Compound  Space group  Case  experiment  Theory  Remark  Result
Mn5Ga2Ge  I-4m2  -2% biaxial strain in the (001) plane  -  DFT-PBEsol  not the ground state  a-axis length 3.639 angstrom; unit-cell edge length c 14.52 angstrom; calculated density 8.405 g/cm³; average nearest-neighbor distance ⟨d_NN⟩ 2.554 angstrom; shortest Mn–X distance (X in the first shell) 2.540 angstrom; longest Mn bond length in the first coordination shell 2.606 angstrom
Cr2AlInSe6  Cm  no spin  -  r2SCAN+rVV10  -  a-axis length 17.48 angstrom; unit-cell edge length b 3.630 angstrom; unit-cell edge length c 6.636 angstrom; calculated density 5.723 g/cm³; average nearest-neighbor distance ⟨d_NN⟩ 2.427 angstrom
Ba3Sc4O9  R-3  -3% biaxial strain in the (0001) plane  -  DFT-PBEsol  -  a-axis length 5.584 angstrom; unit-cell edge length c 24.05 angstrom; calculated density 5.643 g/cm³; average nearest-neighbor distance ⟨d_NN⟩ 2.158 angstrom; shortest Sc–X distance (X in the first shell) 2.031 angstrom; longest Sc bond length in the first coordination shell 2.188 angstrom
DyPd2Pb  Fm-3m  -  a = 6.76 Å (powder X-ray diffraction)  DFT-PBEsol  -  a-axis length 6.782 angstrom; calculated density 12.40 g/cm³; average nearest-neighbor distance ⟨d_NN⟩ 2.937 angstrom